Crystal  Space group  Case  Functional  Average volume per atom [A^3/atom]  experimental value
NbRu₃  P6₃/mmc  -  DFT (PBEsol)  14  -
rutile niobium(IV) oxide  P4₂/mnm  -  MACE-MPA-0 (machine-learned potential)  12  NbO2 (I41/a): volume = 11.59 Å³/atom (diffraction)
TiVN₂  R3̄m  (4,4) superlattice  DFT (PBEsol)  9  -
AgCuAuI₄  I4̄  -  WC  32  -
CrIrNi  P2₁/m  -  r2SCAN meta-GGA  12  -
ZnPd₃Cu₂  P3̄m1  -  SevenNet-l3i5 (machine-learned potential)  14  -
Nb₂Mo₂C₃  R3m  (4,4) superlattice  DFT (PBEsol)  12  -
GdLuO₃  P3̄m1  (2,2) superlattice  r2SCAN meta-GGA  13  -
CaPd₂SnSi  I4mm  -  r2SCAN meta-GGA  20  -
germanium disulphide  I4̄2d  -  MACE-MPA-0 (machine-learned potential)  25  volume = 22.88 Å³/atom (diffraction)
BaSbO₃  C2/m  -  r2SCAN meta-GGA  15  -
ordered Na₂Si₀.₅Ge₀.₅O₃  Cm  (2,2) superlattice  DFT-LDA  13  -
Mg₄RhAu₂Ag  R3̄m  -  DFT (PBEsol)  17  -
AgAu₆In  P6̄m2  -  r2SCAN meta-GGA  18  -
cubic Laves phase HfCr₂  -  -  DFT (PBEsol)  14  -
YAgSi  P6₃/mmc  -  DFT (PBEsol)  20  -